Computed values

Sn2Ge2STe3 (Pm, no. 6) / r2SCAN / hole mass (harmonic mean over directions) 0.647 m_e
BeAg2SnTe4 (I-42m, no. 121), +1.5% [100]/[001] shear strain / HSE06 / energy relative to the unstrained cell 0.497 meV/atom / shear stress 0.350 GPa
InGa3P2Sb2 (R3m, no. 160) / PET-OMAD-S (machine-learned potential) / elastic constant C44 23.90 GPa / Poisson's ratio (Hill average) 0.303 / Vickers hardness (empirical estimate) 3.869 GPa / longitudinal speed of sound in a polycrystal 4.195 km/s / transverse speed of sound in a polycrystal 2.231 km/s / elastic Debye temperature 252.5 K
rh-In2O3 / PET-OMAD-S+D3(BJ) (machine-learned potential) / volume 12.6 Å³ per atom; vs observed: volume 12.61 Å³/atom (diffraction)
Ba2MnO3 (Immm, no. 71) / r2SCAN / density of states within about 0.2 eV of the Fermi level 0.124 states/eV per atom / spin polarisation near the Fermi level 3.09 % / largest spin moment on one atom 3.175 μB
Ti6In2P (P-62m, no. 189) / HSE06 (remark: doubtful: it includes the strain energy of another functional's geometry) / formation energy -0.51 eV per atom
MgCa3O4 (P-43m, no. 215) / PBEsol (remark: without LO-TO splitting) / highest zone-center phonon 467 cm⁻¹
ordered Zn0.25Cd0.75O (P-43m, no. 215) / r2SCAN / formation energy -1.28 eV per atom
scheelite-type YVO4, (100) biaxial strain, ε = -3% / rev-vdW-DF2 / computed smallest direct gap 2.571 eV; vs observed: unstrained YVO4 (I41/amd): band gap 3.5 eV
ScIn2N3 (P-3m1, no. 164) / PBEsol0 / computed band gap 2.85 eV
CuCN2 (Cmcm, no. 63) / HSE06 (remark: doubtful: it relaxed to a cell whose proportions differ from the given one's by over 8%) / formation energy 0.50 eV per atom
BeO (P4_2/mnm, no. 136), (110) biaxial strain, ε = -1% / r2SCAN / computed band gap 8.17 eV; vs observed: unstrained BeO (P63mc): band gap 10.4 eV
Kr (Pm-3n, no. 223), at a pressure of 3 GPa / HSE06+D3 / lowest optical phonon at the zone centre (negative if imaginary) 32.02 cm⁻¹
TaPt2S5Te (Cm, no. 8) / rVV10 / bulk modulus 44 GPa
KTaO3 (Pm-3m), +1.5% uniaxial strain along [110] / r2SCAN / lowest optical phonon at the zone centre (negative if imaginary) -79.80 cm⁻¹
SrAg2PbGe (Imm2) / r2SCAN / density of states within about 0.2 eV of the Fermi level 0.294 states/eV per atom
wurtzite CdO, under uniaxial strain of +2% in the [1-100] direction, other dimensions fixed / HSE06 / computed band gap 0.86 eV; vs observed: unstrained CdO (Fm-3m): optical gap 2.5 eV
GdAu2Si2 (I4/mmm, no. 139) / PBEsol+SOC / magnetic moment 1.37 μB per atom
BaAu (P6_3/mmc, no. 194) / SG4 / bulk modulus 39 GPa
CsLiZnSe2 (I-4m2, no. 119) / PBEsol (remark: without LO-TO splitting) / highest zone-center phonon 371 cm⁻¹
AlSc3GaN5 (R3m, no. 160) / PBEsol (remark: doubtful) / mean lattice thermal conductivity at 300 K 7.558 W/(m K) / lattice thermal conductivity along the c axis at 300 K 4.277 W/(m K) / mean lattice thermal conductivity at 300 K with a single isotope of each element 7.572 W/(m K)
RbTlCuAuI4 (C2, no. 5), uniaxial [100] strain of -0.5% / HSE06 / volume 42.6 Å³ per atom
ZnGa2S2Te2 (C2, no. 5) / r2SCAN / volume 26.0 Å³ per atom
InGa2P2Bi (Cm, no. 8) / SCAN+rVV10 / formation energy -0.20 eV per atom
Cu2GeS3 (Imm2, no. 44), uniaxial [010] strain of -2.25% / HSEsol / volume 17.8 Å³ per atom
ZnAgRhH6 (F-43m) / PET-OMAD-S (machine-learned potential) / elastic constant C11 114.6 GPa / elastic constant C12 88.14 GPa / elastic constant C44 -5.63 GPa
L12 TiPt3 (Pm-3m, no. 221) / HISS+SOC / computed band gap 0.00 eV
Ba3Lu2O7 (I4/mmm, no. 139), (110) biaxial strain, ε = -1% / MACE-MPA-0 (machine-learned potential) / lowest optical phonon at the zone centre (negative if imaginary) 41.48 cm⁻¹
Mg2ZrPt4Ge (P4/mmm, no. 123) / HSE06 / lowest optical phonon at the zone centre (negative if imaginary) 24.54 cm⁻¹
Mg4ZnO5 (Immm), at 2 GPa / B3LYP / computed smallest direct gap 5.997 eV
LiMgAuSe2 (Pccm, no. 49) / r²SCAN+D3(BJ)+SOC / hole mass (harmonic mean over directions) 0.623 m_e
antiperovskite La3InO (Pm-3m, no. 221), at a pressure of 1 GPa / PBEsol / lowest optical phonon at the zone centre (negative if imaginary) 90.49 cm⁻¹